Calculated properties

crystal  space group  system  method  remark  result  measured
RhW  No. 123  -  PBE  without LO-TO splitting  highest zone-center phonon 176 cm⁻¹  -
Al3GaN4  No. 215  at a pressure of 4 GPa  HSE06  -  theoretical band gap 4.66 eV  Al3GaN4 (alloy, P63mc): band gap 5.2 eV (film, doped, 295 K, photoluminescence)
wurtzite aluminum nitride  -  +1.5% [11-20] uniaxial strain  PBE  -  volume 10.8 Å³ per atom  unstrained AlN (P63mc): volume 10.43 Å³/atom (diffraction)
BaO9Sr2Ti3  No. 123  +3% [110] uniaxial strain  PBEsol  -  theoretical smallest direct gap 1.895 eV  -